Simulation summary

| Crystal | Space group | System | Functional | Remark | Cell volume per atom [A^3/atom] | expt. |
|---|---|---|---|---|---|---|
| beta-Ga2Se3 | Cc | -2% uniaxial strain along [001] | PBEsol | - | 24.2 | unstrained Ga2Se3 (Cc): volume = 24.56 Å³/atom (diffraction) |
| MoTi2C | Cmcm, no. 63 | - | PBEsol | - | 12.8 | - |
| Ti2NbVO8 | P2/m, no. 10 | - | PBEsol | - | 10.6 | - |
| YLu2NbO7 | Cmcm | - | MACE-MPA-0 (machine-learned potential) | - | 13.0 | - |
| CrMn3Ni2 | Amm2, no. 38 | +2.4% biaxial strain in the (001) plane | rMS-RPBEl | - | 10.8 | - |
| CoFe | C2/m, no. 12 | - | MEAM (force field) | - | 11.5 | CoFe (Pm-3m): volume = 11.66 Å³/atom (diffraction) |
| ScAl4N5 | Immm | - | LAK | - | 9.0 | - |
| PtNi7Ge4 | P-3m1 | - | r²SCAN+rVV10 | - | 11.8 | - |
| TiFe4Zn | F-43m | -0.8% biaxial strain in the (110) plane | PET-OMat-S (machine-learned potential) | - | 12.3 | - |
| LaPtSbO6 | P312, no. 149 | -2.4% biaxial strain in the (10-10) plane | r²SCAN | - | 13.6 | - |
| C14H10N4O4 | P-1, no. 2 | - | r²SCAN+rVV10 | - | 10.0 | volume = 10.53 Å³/atom (298 K, diffraction) |
| Hg3CdSe2Te2 | R3m, no. 160 | - | PET-OMat-S (machine-learned potential) | - | 33.7 | - |
| Ta2S5 | C2/c, no. 15 | - | r²SCAN | - | 22.0 | - |
| Ca2HfO4 | I4/mmm, no. 139 | - | r²SCAN | - | 14.1 | - |
| wurtzite lithium bromide | - | at 3 GPa | optB88-vdW | - | 22.8 | LiBr (Fm-3m) at ambient pressure: volume = 20.81 Å³/atom (diffraction) |
| Ta3V2CN4 | P3m1, no. 156 | - | r²SCAN | - | 10.1 | - |
| Zr2CoPd3Ge3 | Amm2, no. 38 | - | SevenNet-l3i5 (machine-learned potential) | doubtful: it relaxed to a cell whose proportions differ from the given one's by over 8% | 16.5 | - |
| Ba4ZrTaRu2O12 | R-3m, no. 166 | - | PBEsol | - | 14.0 | - |
| SrTiH4 | R-3m, no. 166 | - | HSE06 | - | 10.5 | - |
| AuAl8 | I4/mmm | - | PET-MAD-S 1.6 (machine-learned potential) | - | 15.8 | - |
| Mn4Pt2ZnCu | C222, no. 21 | - | SevenNet-l3i5 (machine-learned potential) | - | 14.0 | - |
| CuAlTe2 | I-42d | -1.5% biaxial strain in the (001) plane | PBEsol | - | 26.6 | - |
| Cs4AuH3 | Pmm2 | - | r²SCAN | - | 37.4 | - |
| AgZn5 | Cmmm, no. 65 | -1.5% uniaxial strain along [010] | r²SCAN+rVV10 | - | 14.3 | - |
| Sn4PbAs2 | P1, no. 1 | - | PBEsol | - | 29.7 | - |
| PtNO2F6 | Cmmm, no. 65 | +0.8% uniaxial strain along [010] | r²SCAN+D3(BJ) | - | 12.5 | - |
| FeAgO4 | I-4, no. 82 | - | MACE-MPA-0 (machine-learned potential) | - | 16.0 | - |
| Fe4Co2PdNi | P4mm, no. 99 | -1% uniaxial strain along [110] | PBEsol | - | 11.5 | - |
| Cs2SiS3 | C2/m | +1% uniaxial strain along [100] | r²SCAN | - | 33.9 | - |
| Co2PdCu2 | C2/m | - | PET-OMat-S (machine-learned potential) | - | 12.2 | - |
| MoRu3Ni2 | Amm2, no. 38 | -2% uniaxial strain along [100] | r²SCAN | - | 12.8 | - |
| K3TaSe4 | I-42m, no. 121 | - | r²SCAN | - | 41.6 | - |